Simulation summary

We ran optB86b-vdW on Zn2CaSb2 [P-3m1] (-1% equibiaxial strain in (0001)) and found that its V/N is 25 Å³/atom. Experimentally, unstrained Zn2CaSb2 (P-3m1) has a volume of 25.50 Å³/atom (diffraction).

When zinc-blende CdSe [F-43m] (+1% biaxial strain in the (001) plane) is calculated with bond-order (force field), the V/N is 28 Å³/atom. In experiments on unstrained CdSe (P63mc), the volume is 28.05 Å³/atom (diffraction).

When 2H-SiC [P63mc] is calculated with DFT-r2SCAN, the V/N is 10 Å³/atom. When it is measured, the volume is 10.34 Å³/atom (diffraction).

When Hf2YB6 [R-3m] is calculated with PET-OMAD-S (machine-learned potential), the V/N is 10 Å³/atom.

When GeSi3 [Fmm2] (+2% uniaxial strain along [100]) is calculated with DFT-r2SCAN, the V/N is 22 Å³/atom.

When LaRbS2 [R-3m] is calculated with PET-OMAD-S (machine-learned potential), the V/N is 30 Å³/atom. When LaRbS2 (R-3m) is measured, the volume is 30.54 Å³/atom (293 K, diffraction).

We ran DFT-PBEsol on Co4HfZrSi4 [Cmmm] and found that its V/N is 13 Å³/atom.

We ran EAM (force field) on fluorite-type Al2Pt and found that its V/N is 17 Å³/atom. As measured, it has a volume of 17.20 Å³/atom (diffraction).

We ran PET-OMAD-S (machine-learned potential) on Rb2BrF [P4/mmm] and found that its V/N is 33 Å³/atom.

When TiTaSi2 [P4/mmm] is calculated with DFT-PBEsol, the V/N is 16 Å³/atom.

We ran DFT-PBEsol on LiZnPS4 [I-4] and found that its V/N is 21 Å³/atom. Experiment gives it a volume of 20.96 Å³/atom (diffraction).

When AlBaGeH [P3m1] is calculated with DFT-PBEsol, the V/N is 21 Å³/atom. In experiments on it, the volume is 21.32 Å³/atom (300 K, diffraction).

We ran non-SCC DFTB (tight binding) on β-cristobalite SiO2 [I-42d] (P = 8 GPa) and found that its V/N is 10 Å³/atom. In the lab, SiO2 (P3121) at ambient pressure shows a volume of 12.62 Å³/atom (diffraction).

When cubic AlAs is calculated with PBE+D3, the V/N is 23 Å³/atom. As measured, it has a volume of 22.67 Å³/atom (diffraction).

When AlBN2 [R3m] (-0.8% equibiaxial strain in (0001)) is calculated with optB88-vdW, the V/N is 8 Å³/atom.

We ran DFT-r2SCAN on Al2Ti4CN [P-3m1] and found that its V/N is 13 Å³/atom.